compound	space group	system	theory	remark	result	measured
Co4NiAl5	P4/mmm	-	GGA-PBEsol	-	near-Fermi-level density of states (DOS, window half-width ≈ 0.2 eV) 0.510 states/eV per atom; Hill-averaged shear modulus GH 97.97 GPa; Hill Young's modulus EH 250.6 GPa; elastic tensor component C11 297.1 GPa; elastic tensor component C12 115.2 GPa; elastic tensor component C13 162.7 GPa	-
HgZn4Te5	R3m, #160	+2% [0001] uniaxial strain	HSE	-	calculated direct band gap 1.160 eV	-
Zr4TiC4	I4/m	-	r²SCAN	-	elastic tensor component C33 420.8 GPa; elastic tensor component C44 124.2 GPa; isotropic Poisson ratio (VRH) 0.204; longitudinal wave velocity of the polycrystalline aggregate 7.792 km s⁻¹; transverse wave speed cT in a polycrystalline solid 4.751 km s⁻¹; Debye temperature from elastic constants 648.3 K	-
HfIr7	Fm-3m, #225	-	GGA-PBEsol	-	formation energy -0.38 eV per atom	-
MgPt4PdSb	P4/mmm, #123	(001) biaxial strain, ε∥ = +1.5%, ε⊥ = 0	r²SCAN	doubtful	energy difference ΔE with respect to the unstrained lattice 9.050 meV per atom	-
YZrN2	P4/mmm, #123	-	AM05	-	lowest q = 0 optical phonon frequency ν_opt (minus sign if imaginary) 201.4 cm^-1	-
TiMoS3Se	R3m, #160	-	rVV10	-	near-Fermi-level density of states (DOS, window half-width ≈ 0.2 eV) 0.428 states/eV per atom; Hill-averaged shear modulus GH 26.85 GPa; Hill Young's modulus EH 68.52 GPa; elastic tensor component C11 163.8 GPa; elastic tensor component C12 53.13 GPa; elastic tensor component C13 15.50 GPa	-
SrCaPd2In4Si2	C2, #5	-	GGA-PBEsol	-	formation energy -0.46 eV per atom	-
AgNi2InSb	P3m1, #156	-	PET-OMat-S (machine-learned potential)	-	formation energy -0.10 eV per atom	-
LaTiNi2Ge2	P-3m1, #164	biaxial ε∥ = +3%, (0001) plane	AM05	-	calculated E_gap 0.00 eV	-
MgCdCl2	C2/m, #12	-	optB86b-vdW	doubtful	average electron effective mass 0.17 m0	-
Se	Cmme, #67	under an applied pressure of 3 GPa	optB88-vdW	-	volume 26.7 Å3/atom	Se (P21/c) at ambient pressure: volume 29.25 Å³/atom (150 K, diffraction)
Cu8Ge	I4/mmm, #139	-	SCAN+rVV10	-	near-Fermi-level density of states (DOS, window half-width ≈ 0.2 eV) 0.275 states/eV per atom	-
Cu2CdGeS3Te	Cm, #8	-	MACE-MPA-0 (machine-learned potential)	-	bulk modulus 55 GPa	-
MgSiO3	P2_1/c, #14	biaxial ε∥ = +2%, (100) plane	LDA	-	average electron effective mass 0.43 m0	-
Pt3FePdNi3	P4mm, #99	-	HSE	-	net magnetization 0.96 Bohr magnetons per atom	-